First-principles data

At the DFT-PBEsol level, S substituting for Cl in a sheet of YCl (5.56% S) (remark: doubtful) shows a work function of 4.54 eV.
At the r2SCAN+rVV10 level, a (1 1 0) slab of cubic cesium hexafluorosilicate in Fm-3m (slab thickness = 12.5 Å) shows a surface energy of 0.26 J/m².
At the DFT-PBEsol level, a neutral Te vacancy defect (v_Te) (next to 3 W) in hexagonal NbWTe4 in P-6m2 (24-atom supercell) (remark: doubtful) shows a density of states within about 0.4 eV of the Fermi level of 0.553 states/eV per atom.
According to PET-MAD-S 1.6 (machine-learned potential), monoclinic aluminum phosphate in P2_1 has a volume of 15.4 Å³ per atom. In the lab, AlPO4 (P3121) shows a volume of 12.89 Å³/atom (diffraction).
According to DFT-PBE, rhombohedral Sc3InAlN5 in R3m has a lattice constant a of 3.178 Å and a lattice constant c of 38.51 Å.
According to SevenNet-l3i5+D3(BJ) (machine-learned potential), monoclinic Y4AsO4Cl in P2/m has a formation energy of -3.07 eV per atom.
According to PET-OMat-S (machine-learned potential), Fe3Ni5 in Amm2 has a shear modulus (Hill average) of 103.2 GPa, a Young's modulus (Hill average) of 270.9 GPa and a highest zone-centre vibration of the computed cell of 297.7 cm⁻¹.
According to PET-MAD-S 1.6 (machine-learned potential), Hf substituting for Nb (site 2 of 2) in TaNb3C4 in P-6m2 (1 in 12) has a substitution energy of -0.59 eV.
At the DFT-PBE level, a (0 1 0) slab of orthorhombic silica in Pna2_1 (slab thickness = 10.7 Å) shows an electron affinity of 4.42 eV. As measured, SiO2 (amorphous) has an electron affinity of 0.9 eV (298 K).
At the DFT-r2SCAN level, WCrSi4 in C2/m shows a density of states within about 0.4 eV of the Fermi level of 0.118 states/eV per atom.
At the DFT-r2SCAN level, monoclinic Sn2Si5C5 in Cm shows a formation energy of 0.66 eV per atom.
According to DFT-PBEsol, the (11-20) surface of WMoC in P3m1 (6.1 Å film) has a mean distance to the nearest neighbour of 2.061 Å, a distance between the film's outermost nuclei of 4.757 Å and a shortest distance between two atoms of 2.017 Å.
According to DFT-PBE, Pb3S2Se in Imm2 has a mean electron effective mass of 0.15 electron masses.
At the MACE-MPA-0 (machine-learned potential) level, orthorhombic PtNiGeSi in Pmn2_1 shows a bulk modulus of 150 GPa.
At the HSE06@PBE level, tetragonal ordered Ga0.5Al0.5N in P4/mmm shows a calculated smallest direct gap of 3.459 eV.
At the DFT-PBEsol level, the (100) surface of InGa4As5 in I-4 (9.1 Å film) shows an electron affinity of 4.15 eV.